Computed values

cadmium gallium oxide spinel | PBE+D3(BJ) | calculated E_g^dir: 1.887 eV; vs experiment: band gap = 3.5 eV (powder, diffuse reflectance)
GeSiO4 in Ima2, at 1.5 GPa | GGA-PBE | calculated E_g^dir: 3.987 eV
H8InN4Rb in #85, +1.5% equibiaxial strain in (001), other strain components zero | GGA-PBEsol | calculated E_g^dir: 2.597 eV
Ag2Cs2Se4Ti in #132 | HSE | calculated E_g^dir: 2.571 eV
CdSSe4 in #31, ε_[100] = +0.8%, uniaxial | HSE06@PBE | calculated E_g^dir: 1.336 eV
GeSnS3Se in P3m1, -3% biaxial strain in the (0001) plane | HSE (remark: doubtful: the step to a band edge, which was taken from another method's bands, may not hold here) | calculated E_g^dir: 1.249 eV
rubidium hydroxide (RbOH) in #11, biaxially strained by +1.6% in the (001) plane | B3LYP | calculated E_g^dir: 4.976 eV
AlB7N8 in #38 | SCAN | calculated E_g^dir: 3.469 eV